Simulation summary

1. LuAgF4 [P4/mmm]: PET-MAD-S 1.6 (machine-learned potential) arithmetic mean of the Voigt and Reuss shear moduli 42.23 GPa, modulus of elasticity (Hill average) 110.3 GPa, C$_{11}$ 173.3 GPa, C$_{12}$ 76.80 GPa, C$_{13}$ 53.74 GPa, C$_{33}$ 143.7 GPa
2. tetragonal W$_{2}$RuNi [P4/mmm]: r2SCAN (remark: without LO-TO splitting) highest Γ-point phonon frequency 242 cm-1
3. cubic TiMoNiAl [F$\bar{4}$3m]: HSE06 calculated energy gap 0.00 eV
4. rhombohedral Ti$_{4}$Ru [R$\bar{3}$m]: HSE06 K$_{0}$ 156 GPa
5. HfTa2W3 [Amm2], on the lattice of TiTa2W3: TM electronic density of states near the Fermi level (within about 0.2 eV) 0.848 states/eV per atom
6. trigonal Mg$_{2}$Zn$_{4}$Se$_{5}$Te [P3]: r2SCAN static relative permittivity 8.7
7. hexagonal Ca$_{2}$Cu$_{2}$BiAs [P$\bar{6}$m2]: PBEsol electronic density of states near the Fermi level (within about 0.2 eV) 0.182 states/eV per atom, arithmetic mean of the Voigt and Reuss shear moduli 34.24 GPa, modulus of elasticity (Hill average) 85.88 GPa, C$_{11}$ 137.8 GPa, C$_{12}$ 60.18 GPa, C$_{13}$ 28.65 GPa
8. CsCl-type LaZn [Pm-3m]: mBEEF calculated energy gap 0.00 eV [measured: band gap = 0 eV (B2, a metal, no gap)]
9. cubic Zr$_{3}$TiO [Pm$\bar{3}$m]: r2SCAN lowest optical phonon frequency at Γ (imaginary shown as negative) 160.1 cm-1
10. orthorhombic WAsO$_{4}$ [Amm2]: PBEsol (remark: doubtful: two programs disagree under PBEsol) mean atomic volume 15.7 Å³/atom
11. tetragonal CaRu$_{2}$Zn$_{2}$B [P4/mmm]: HISS K$_{0}$ 118 GPa
12. hexagonal Hf$_{4}$CuC$_{2}$S [P$\bar{6}$m2]: HSE06 calculated energy gap 0.00 eV
13. Ta2VNi [P4/mmm]: MACE-MPA-0 (machine-learned potential) C$_{44}$ 47.11 GPa, ν$_{VRH}$ 0.374, aggregate compressional wave velocity V$_{P}$ 4.398 km s⁻¹, transverse acoustic velocity v$_{T}$ in polycrystalline form 1.970 km s⁻¹, Debye temperature (elastic) 267.7 K
14. BaHSBr [P63mc], on the lattice of BaHSI: PBEsol (remark: without LO-TO splitting) highest Γ-point phonon frequency 2599 cm-1
15. monoclinic Ag$_{2}$CdGeSeSTe$_{2}$ [Cm]: HSE06 calculated smallest direct gap 0.578 eV
16. rhombohedral Hf$_{2}$Ti$_{3}$Rh [R$\bar{3}$m]: HSE06 electronic density of states near the Fermi level (within about 0.2 eV) 1.098 states/eV per atom
17. monoclinic AgCu$_{2}$Al$_{2}$ [Cm]: PBEsol (remark: without LO-TO splitting) highest Γ-point phonon frequency 324 cm-1
18. β-trisilicon tetranitride [P6$_{3}$/m], +2% [0001] uniaxial strain, lateral dimensions fixed: LDA calculated smallest direct gap 4.077 eV [measured: unstrained Si3N4 (γ, spinel, Fd-3m): band gap = 5.05 eV]
19. orthorhombic FrPtH$_{2}$ [Cmcm]: r2SCAN heat of formation -0.34 eV per atom
20. zinc blende ZnSe [F$\bar{4}$3m], under uniaxial strain of +3% in the [111] direction: PBEsol+U mean atomic volume 22.9 Å³/atom [measured: unstrained ZnSe (F-43m): volume = 22.55 Å³/atom (diffraction)]
21. monoclinic CsH$_{2}$N [Cm], (100) biaxial strain, ε = -1%: PET-MAD-S 1.6 (machine-learned potential) (remark: doubtful: it relaxed to a cell whose proportions differ from the given one's by over 8%) lowest optical phonon frequency at Γ (imaginary shown as negative) 84.22 cm-1
22. orthorhombic VTa$_{2}$NbC$_{4}$ [Pmmm]: PET-OMAD-S (machine-learned potential) arithmetic mean of the Voigt and Reuss shear moduli 159.5 GPa, modulus of elasticity (Hill average) 405.2 GPa, ν$_{VRH}$ 0.270, aggregate compressional wave velocity V$_{P}$ 6.797 km s⁻¹, transverse acoustic velocity v$_{T}$ in polycrystalline form 3.814 km s⁻¹, Debye temperature (elastic) 577.4 K
23. tetragonal YPt$_{2}$Zn [I4/mmm]: PBEsol (remark: without LO-TO splitting) highest Γ-point phonon frequency 220 cm-1
24. trigonal LaAu$_{2}$ZnAl$_{2}$ [P$\bar{3}$m1]: PBEsol electronic density of states near the Fermi level (within about 0.2 eV) 0.533 states/eV per atom, arithmetic mean of the Voigt and Reuss shear moduli 31.14 GPa, modulus of elasticity (Hill average) 84.38 GPa, C$_{11}$ 169.5 GPa, C$_{12}$ 103.9 GPa, C$_{13}$ 57.68 GPa